DFT results

YLuH2ClI3 (P3m1), 1 + 1 superlattice by optB88-vdW => calculated band gap 3.06 eV
Cu2AlGaO4 (P2/m), 1 + 1 superlattice by hybrid DFT (HSE06) => calculated band gap 2.97 eV; vs lab value: CuAl0.5Ga0.5O2 (alloy, R-3m): band gap 2.84 eV (optical absorption)
ZnCdC2N4 (P-3m1), 3/3 superlattice by HSE03 => calculated band gap 3.28 eV
Fe3AlSiGe (P4/mmm), 1/1 superlattice by DFT (r2SCAN) => calculated band gap 0.00 eV
RhSbS (P2_13) by rSCAN => calculated band gap 1.12 eV
MnFeCo (Cmmm), 1/1 superlattice by DFT (PBEsol) => calculated band gap 0.00 eV
HfZrB4 (P6/mmm), 2/2 superlattice by TM => calculated band gap 0.00 eV
chalcopyrite zinc germanium arsenide by PBEsol+D3(BJ) (remark: doubtful: the gap is so narrow that the bands may be crossed or inverted) => calculated band gap 0.12 eV; vs lab value: band gap 1.15 eV